{"compound": "intermetallic CrIrNi", "space_group": "P2_1/m, No. 11", "method": "r²SCAN", "computed energy band gap [eV]": 0.00}
{"compound": "WC-type TaC", "space_group": "P-6m2", "method": "HSE06", "computed energy band gap [eV]": 0.00}
{"compound": "InBAl4P2Sb4", "space_group": "Pmm2", "system": "1 + 1 superlattice", "method": "HSE06", "computed energy band gap [eV]": 0.26}
{"compound": "intermetallic BaSr2CaIr4", "space_group": "Pm, No. 6", "system": "superlattice period 1 + 1", "method": "LAK", "computed energy band gap [eV]": 0.00}
{"compound": "4H-ZnS", "method": "HSE06@PBE", "computed energy band gap [eV]": 3.35, "lab value": "band gap 3.85 eV (4H)"}
{"compound": "intermetallic FeCo3Al2", "space_group": "P4/mmm, No. 123", "method": "r2SCAN-L", "computed energy band gap [eV]": 0.00}
{"compound": "intermetallic RuPtCuAl3", "space_group": "Cmmm, No. 65", "system": "superlattice period 1 + 1", "method": "LDA (VWN)", "computed energy band gap [eV]": 0.00}
{"compound": "chromium molybdenum oxide (CrMoO4)", "space_group": "R3m, No. 160", "system": "superlattice period 1 + 1", "method": "HSE06", "computed energy band gap [eV]": 0.00}
{"compound": "CsLuTe2", "space_group": "R-3m", "method": "PBEsol", "computed energy band gap [eV]": 1.10}
{"compound": "ZnSiO3", "space_group": "R3c", "method": "LAK", "computed energy band gap [eV]": 4.63}
{"compound": "BaAg2Al", "space_group": "Cmcm", "method": "WC", "computed energy band gap [eV]": 0.00}
{"compound": "ZrSeS", "space_group": "R-3m, No. 166", "system": "superlattice period 2 + 2", "method": "HSE06", "computed energy band gap [eV]": 1.22, "lab value": "ZrSeS (alloy, P-3m1): band gap 1.32 eV (optical absorption)"}